DFT results

We ran PBEsol on stannite-type Cu2ZnSiTe4 (uniaxially strained by -1.5% along [110]) and found that its volume per atom is 26.0 A^3/atom. When Nb8Mo (I4/mmm) is calculated with HSE06, the volume per atom is 17.5 A^3/atom. We ran MACE-MPA-0 (machine-learned potential) on rock-salt gallium monotelluride (Fm-3m) (uniaxially strained by +0.75% along [001]) and found that its volume per atom is 26.1 A^3/atom. Experimentally, unstrained GaTe (C2/m) has a volume of 29.94 Å³/atom (diffraction). We ran SCAN+rVV10 on SrCu2O4 (I41/a) and found that its volume per atom is 11.9 A^3/atom. When Pt5Pd2Zn (I4/mmm) is calculated with MACE-MPA-0 (machine-learned potential), the volume per atom is 15.3 A^3/atom. We ran HISS on TaWN2 (Imm2) and found that its volume per atom is 10.2 A^3/atom. When ordered Zr0.5Ti0.5AsSe (C2/m) is calculated with r²SCAN, the volume per atom is 19.4 A^3/atom. When NiVO4 (P2/c) (at 4.5 GPa) is calculated with r²SCAN, the volume per atom is 9.1 A^3/atom.